Computed values

1. HfO4Ti [C2/m]: r2SCAN+rVV10 calculated smallest direct gap 3.420 eV
2. Ag4SeTe [Pc], (010) surface, 4.3 Å film: HSE06@PBE calculated smallest direct gap 2.155 eV
3. Au2O3 [Fdd2]: HSE06@PBE calculated smallest direct gap 2.637 eV
4. Al2GeO7Si [Cm], (010) surface plane, film thickness 11.8 Å: PBE0@PBE calculated smallest direct gap 5.690 eV
5. As2S3 [P-1]: HSE06@PBE calculated smallest direct gap 2.619 eV [experimental value: As2S3 (phase not stated): smallest direct gap = 2.9 eV (single crystal, 10 K, strong direct-transition edge, optical absorption)]
6. rock-salt NaCl [Fm-3m]: HSE calculated smallest direct gap 6.459 eV [experimental value: band gap = 8.5 eV (NaCl structure, approximate value)]
7. BiKS2 [R-3m], (11-20) surface plane, film thickness 8.2 Å: GGA-PBEsol calculated smallest direct gap 2.028 eV [experimental value: bulk BiKS2 (alloy, Fm-3m): band gap = 1.23 eV (diffuse reflectance)]
8. HfO4Zr [I41/a], (110) surface plane, film thickness 3.6 Å: GGA-PBEsol calculated smallest direct gap 3.716 eV
9. MoSeTe [P3m1], 2D sheet, layer count 3: HSE06@PBE calculated smallest direct gap 1.801 eV
10. CuPt-type AlInP2, (11-20) surface plane, film thickness 6.0 Å: HSE03 calculated smallest direct gap 1.051 eV [experimental value: In0.5Al0.5P (zincblende random alloy, F-43m): smallest direct gap = 2.6 eV (film, low-temperature optical absorption)]
11. GeBi2Te4 [R-3m]: PW91 calculated smallest direct gap 0.521 eV [experimental value: band gap = 0.2 eV]
12. C2Mg [I4/mmm], (001) surface plane, film thickness 8.4 Å: HSE06@PBE calculated smallest direct gap 4.059 eV
13. S3Sb2 [C2/m]: HSE06@PBE calculated smallest direct gap 1.486 eV [experimental value: S3Sb2 (Pnma): smallest direct gap = 1.72 eV (single crystal, optical absorption)]
14. stishovite (O2Si), (100) surface plane, film thickness 8.4 Å: HSE06@PBE calculated smallest direct gap 6.743 eV [experimental value: bulk O2Si (P42/mnm): optical gap = 8.75 eV (single crystal, 290 K, optical absorption threshold)]
15. open-framework Si (Si24) [Cmcm], (001) surface plane, d_slab = 19.1 Å, hydrogen termination: GGA-PBEsol calculated smallest direct gap 0.514 eV [experimental value: bulk Si (Cmcm): smallest direct gap = 1.39 eV (powder, optical absorption edge)]
16. 2H-Te2W, 2D sheet, layer count 3: B3LYP calculated smallest direct gap 1.794 eV